First-principles data

## vacancy-ordered double perovskite Cs2SnCl6
r²SCAN results
average volume per atom: 31.8 Å3/atom
lab value: volume 30.78 Å³/atom (diffraction)

## cubic ZnS, -3% equibiaxial strain in (001)
GGA-PBEsol results
average volume per atom: 18.7 Å3/atom
lab value: unstrained ZnS (F-43m): volume 20.51 Å³/atom (diffraction)

## cubic BAs (#216), -1.2% equibiaxial strain in (111)
GGA-PBEsol results
remark: without LO-TO splitting
ω_max(Γ): 714 cm⁻¹
lab value: unstrained BAs (zinc blende, F-43m): highest zone-centre phonon 697.7 cm⁻¹ (single crystal, Raman spectroscopy)

## hexagonal Ir3Rh (#187)
PET-OMat-S (machine-learned potential) results
frequency of the lowest Γ-point optical mode (negative values denote imaginary frequencies): 78.96 cm⁻¹

## trigonal SrAs2O6 (#162)
PET-OMAD-S (machine-learned potential) results
remark: without LO-TO splitting
ω_max(Γ): 720 cm⁻¹

## trigonal ordered Si0.5Ge0.5 (#164)
GFN1-xTB (tight binding) results
average volume per atom: 23.1 Å3/atom

## rhombohedral TiSiC2 (#160)
SevenNet-0 (machine-learned potential) results
remark: doubtful: it relaxed to a cell whose proportions differ from the given one's by over 8%
elastic stiffness coefficient c11: 220.7 GPa
elastic stiffness coefficient c12: 307.3 GPa
elastic stiffness coefficient c13: 125.7 GPa
elastic stiffness coefficient c33: 231.4 GPa
elastic stiffness coefficient c44: -674.7 GPa

## orthorhombic ordered In0.5Al0.5P0.5As0.5 (#25), -1.5% equibiaxial strain in (001)
RPBE results
direction-averaged hole mass mh (harmonic mean): 0.172 m_0
strain-induced change in total energy: 3.469 meV per atom
mean in-plane stress σ∥ (positive = tensile): -1.472 GPa